Computed values

When tetragonal Ti₃Ru₂Fe intermetallic in P4/mmm (P = 12 GPa) is calculated with MS2, the N(E) within ~0.2 eV of EF is 0.234 states/eV per atom.

When monoclinic V₅Al intermetallic in C2/m (in the Cr₅Al lattice) is calculated with hybrid DFT (HSE06), the N(E) within ~0.2 eV of EF is 0.906 states/eV per atom.

We ran DFT (r2SCAN) on trigonal RuMo₄Ni intermetallic in P3m1 (P = 2.5 GPa) and found that its N(E) within ~0.2 eV of EF is 0.884 states/eV per atom.

We ran LDA+U on cubic GdAu₂Pb intermetallic in Fm3̄m and found that its N(E) within ~0.2 eV of EF is 0.365 states/eV per atom, its average vF is 9.420 10⁵ m/s, its spin polarization ratio near the Fermi energy is -0.35 % and its maximum atom-resolved spin moment is 6.919 μB.

When tetragonal PtNi₄Al₅ intermetallic in P4/m is calculated with r²SCAN+SOC, the N(E) within ~0.2 eV of EF is 0.373 states/eV per atom.

We ran DFT-LDA on orthorhombic AsB₄N₃ in Amm2 and found that its N(E) within ~0.2 eV of EF is 0.032 states/eV per atom.

We ran TM on cubic NiRhPdGa intermetallic in F4̄3m ((001) plane strained biaxially by -2%) and found that its N(E) within ~0.2 eV of EF is 0.975 states/eV per atom, its average vF is 1.891 10⁵ m/s, its spin polarization ratio near the Fermi energy is -72.86 % and its maximum atom-resolved spin moment is 0.707 μB.

We ran rev-vdW-DF2 on HfTaSe4 in C2/m and found that its N(E) within ~0.2 eV of EF is 0.359 states/eV per atom.

When tetragonal NbAg intermetallic in P4/nmm is calculated with DFT (r2SCAN), the N(E) within ~0.2 eV of EF is 0.743 states/eV per atom, the average vF is 4.204 10⁵ m/s, the shear modulus (VRH average) is 48.47 GPa, the Young's modulus (Voigt–Reuss–Hill average) is 130.2 GPa, the C11 is 178.9 GPa and the C12 is 151.0 GPa.

We ran DFT (r2SCAN) on CdCuZn2Se4 in I-42m (on the lattice of MgCuZn2Se4) and found that its N(E) within ~0.2 eV of EF is 0.579 states/eV per atom.

When tetragonal V₅Ru₄Co intermetallic in P4/mmm is calculated with BLYP, the N(E) within ~0.2 eV of EF is 1.519 states/eV per atom, the spin polarization ratio near the Fermi energy is 17.86 % and the maximum atom-resolved spin moment is 1.252 μB.

When WPt3 in P63/mmc is calculated with DFT (PBEsol), the N(E) within ~0.2 eV of EF is 0.578 states/eV per atom.

When tetragonal LaAg₂Ga₂ intermetallic in I4/mmm is calculated with DFT (PBEsol), the N(E) within ~0.2 eV of EF is 0.558 states/eV per atom.

We ran OFR2 on tetragonal Ru₂Al₃ intermetallic in I4/mmm ((001) plane strained biaxially by -0.5%) and found that its N(E) within ~0.2 eV of EF is 0.262 states/eV per atom, its strain energy is 0.904 meV/atom and its direction-averaged in-plane stress σip (positive for tension) is -1.950 GPa.

When InMgSb in R3m is calculated with DFT (r2SCAN), the N(E) within ~0.2 eV of EF is 0.305 states/eV per atom.

When tetragonal calcium cobalt arsenide (CaCo₂As₂) in I4/mmm is calculated with AM05, the N(E) within ~0.2 eV of EF is 0.621 states/eV per atom, the spin polarization ratio near the Fermi energy is 6.63 % and the maximum atom-resolved spin moment is 0.612 μB. As measured, CaCo2As2 (I4/mmm) has an ordered moment of 0.37 μB (for Co, 10 K, saturation magnetisation).

We ran DFT (r2SCAN) on tetragonal Mg₄LaIn₃ intermetallic in P4/mmm and found that its N(E) within ~0.2 eV of EF is 0.364 states/eV per atom, its shear modulus (VRH average) is 27.56 GPa, its Young's modulus (Voigt–Reuss–Hill average) is 69.13 GPa, its C11 is 81.36 GPa, its C12 is 27.66 GPa and its C13 is 31.20 GPa.

When MgAu2Ga in Fm-3m (+2.4% biaxial strain in the (001) plane) is calculated with r²SCAN+D4, the N(E) within ~0.2 eV of EF is 0.270 states/eV per atom.

We ran DFT (PBEsol) on hexagonal AsC₂SeTi₄ in P6̄m2 (in the Hf₄C₂AsSe lattice) and found that its N(E) within ~0.2 eV of EF is 0.595 states/eV per atom.

We ran rev-vdW-DF2 on monoclinic tin bismuth sulfide (SnBiS) in C2/m (P = 1.5 GPa) and found that its N(E) within ~0.2 eV of EF is 0.240 states/eV per atom.

We ran rSCAN on orthorhombic CGeLaZn₂ in Cmcm and found that its N(E) within ~0.2 eV of EF is 0.410 states/eV per atom.

We ran rMS-RPBEl on hexagonal strontium nickel copper arsenide (Sr₂NiCuAs₂) in P6̄m2 and found that its N(E) within ~0.2 eV of EF is 0.422 states/eV per atom.

We ran DFT (r2SCAN) on Sn3Ga in Pm-3m and found that its N(E) within ~0.2 eV of EF is 0.521 states/eV per atom, its C11 is 49.63 GPa, its C12 is 51.84 GPa and its C44 is 10.93 GPa.

When Ta7Ge in I4/mmm is calculated with SOGGA11, the N(E) within ~0.2 eV of EF is 1.004 states/eV per atom.

We ran HISS on TiAg2Al in P4/mmm (on the lattice of TiCu2Al) and found that its N(E) within ~0.2 eV of EF is 0.551 states/eV per atom and its average vF is 5.756 10⁵ m/s.

When tetragonal yttrium tantalum germanide (YTaGe) in P4/nmm is calculated with DFT-LDA (remark: doubtful: the average over energy may be far from the value at the Fermi level itself, and can even change the other way), the N(E) within ~0.2 eV of EF is 1.002 states/eV per atom.

When monoclinic gold nickel oxide (AuNiO₂) in C2/c (in the AgNiO₂ lattice) is calculated with AM05, the N(E) within ~0.2 eV of EF is 0.487 states/eV per atom, the spin polarization ratio near the Fermi energy is 9.36 % and the maximum atom-resolved spin moment is 0.550 μB.

We ran DFT (r2SCAN) on tetragonal TaW₄Cr₄ intermetallic in I4/mmm (+2% biaxial strain parallel to (001), zero out-of-plane strain) and found that its N(E) within ~0.2 eV of EF is 0.496 states/eV per atom and its direction-averaged in-plane stress σip (positive for tension) is 12.03 GPa.

We ran DFT (r2SCAN) on hexagonal VRh₇ intermetallic in P6̄m2 and found that its N(E) within ~0.2 eV of EF is 1.144 states/eV per atom, its shear modulus (VRH average) is 120.9 GPa, its Young's modulus (Voigt–Reuss–Hill average) is 317.0 GPa, its C11 is 469.2 GPa, its C12 is 181.2 GPa and its C13 is 177.0 GPa.

When cubic Ru₂FeAl intermetallic in Fm3̄m ((110) plane strained biaxially by +1.6%) is calculated with HISS (remark: not the ground state), the N(E) within ~0.2 eV of EF is 0.506 states/eV per atom, the spin polarization ratio near the Fermi energy is -4.89 % and the maximum atom-resolved spin moment is 3.503 μB.

We ran DFT (PBEsol) on δ-tungsten mononitride ([0001] axis strained uniaxially by +1.5%) and found that its N(E) within ~0.2 eV of EF is 0.513 states/eV per atom, its average vF is 7.201 10⁵ m/s, its strain energy is 3.389 meV/atom and its stress along the uniaxial loading direction (positive for tension) is 7.470 GPa.

When cubic PuSn intermetallic in Fm3̄m is calculated with DFT-LDA (remark: not the ground state), the N(E) within ~0.2 eV of EF is 5.427 states/eV per atom, the average vF is 1.030 10⁵ m/s, the spin polarization ratio near the Fermi energy is 73.31 %, the C11 is 167.6 GPa, the C12 is 7.20 GPa and the C44 is -9.02 GPa.